First-principles data

Calculations on pyrochlore Mn2Y2O7 with r2SCAN+U+rVV10 yield a V/N of 11.0 Å3/atom. When it is measured, the volume is 11.03 Å³/atom (diffraction).
With r2SCAN, we obtain for KYP2O7 (space group C2/c) a V/N of 14.7 Å3/atom.
With r2SCAN+rVV10, we obtain for BaCaZnP2 (barium calcium zinc phosphide) (space group No. 36) a V/N of 24.5 Å3/atom.
Calculations on Zr3InN (zirconium indium nitride) (space group No. 221) with r2SCAN yield a V/N of 18.3 Å3/atom.
Calculations on LiPr2(CN2)2F3 (space group C2/c) with r2SCAN+rVV10 yield a V/N of 12.2 Å3/atom.
With r2SCAN+rVV10, we obtain for AgTeSe (space group No. 13) a V/N of 25.7 Å3/atom.
Calculations on intermetallic Pt2CuSn4 (space group No. 166) with r2SCAN+rVV10 yield a V/N of 21.0 Å3/atom.
With r2SCAN, we obtain for calcium disilicide (space group No. 141) a V/N of 20.4 Å3/atom. Experimentally, CaSi2 (P-3m1) has a volume of 22.25 Å³/atom (diffraction).
With r2SCAN+rVV10, we obtain for CdAg2SiSe4 (space group No. 121) a V/N of 25.3 Å3/atom.
With r2SCAN+rVV10, we obtain for LiRhGe4 (space group I4/mcm) a V/N of 15.7 Å3/atom.
With r2SCAN, we obtain for ZnLiNaP2O7 (space group No. 14) a V/N of 12.3 Å3/atom.
With r2SCANh, we obtain for Cd7Cu16PbSi8Se24S8 (space group No. 8) a V/N of 21.7 Å3/atom.
With r2SCAN, we obtain for YNiCuSi2 (yttrium nickel copper silicide) (space group No. 119) a V/N of 15.2 Å3/atom.
With r2SCAN, we obtain for alpha-sodium aluminum dioxide a V/N of 9.4 Å3/atom.
Calculations on Zr10Si3Sb3 (space group No. 189) with revTPSS yield a V/N of 20.5 Å3/atom.
With r2SCAN+rVV10, we obtain for ditungsten trinitride (space group No. 8) a V/N of 10.8 Å3/atom.
With r2SCAN+rVV10, we obtain for Pb2Sb2Te5 (space group No. 164) a V/N of 33.6 Å3/atom.
Calculations on ordered ZnSnSb0.5P1.5 (space group No. 5) with r2SCAN+rVV10 yield a V/N of 24.3 Å3/atom.
With r2SCAN, we obtain for ordered Mg0.8Cd0.2Te (space group No. 82) a V/N of 34.0 Å3/atom.
With r2SCAN+rVV10, we obtain for yttrium dodecaboride (space group No. 225) a V/N of 8.1 Å3/atom. In experiments on YB12 (Fm-3m), the volume is 8.11 Å³/atom (diffraction).
With r2SCAN+rVV10, we obtain for La(HCO2)3 (space group R3m) a V/N of 10.5 Å3/atom.
With r2SCAN+rVV10, we obtain for Sr4PdBi8 (space group Pmm2) a V/N of 31.9 Å3/atom.
Calculations on neodymium borate (space group No. 2) with r2SCAN+rVV10 yield a V/N of 11.9 Å3/atom. Experimentally, NdBO3 (P-1) has a volume of 12.10 Å³/atom (293 K, diffraction).
Calculations on Sr2HfS4 (strontium hafnium sulfide) (space group No. 55) with r2SCAN yield a V/N of 25.0 Å3/atom.
With r2SCAN+rVV10, we obtain for Hg3Cd8ReTe12 (mercury cadmium rhenium telluride) (space group No. 1) a V/N of 34.4 Å3/atom.
With r2SCAN+rVV10, we obtain for dititanium nitride (space group No. 164) (spin-restricted) a V/N of 12.3 Å3/atom. As measured, Ti2N (I41/amd) has a volume of 12.58 Å³/atom (diffraction).
With r2SCAN+U+rVV10, we obtain for La4NiO8 (space group Cmmm) a V/N of 13.6 Å3/atom.
Calculations on intermetallic CePd2In6Sn (space group No. 139) with r2SCAN+rVV10 yield a V/N of 23.1 Å3/atom.
With r2SCAN, we obtain for intermetallic Ta5W3 (space group No. 123) a V/N of 17.1 Å3/atom.
With r2SCAN, we obtain for PtPb (space group P63/mmc) a V/N of 22.4 Å3/atom. When it is measured, the volume is 21.49 Å³/atom (diffraction).
With r2SCANh, we obtain for Mg16ZrSn15P32 (space group I-4) a V/N of 24.9 Å3/atom.
With HSE06, we obtain for CuGaSnSe4 (space group I-4) a V/N of 25.5 Å3/atom.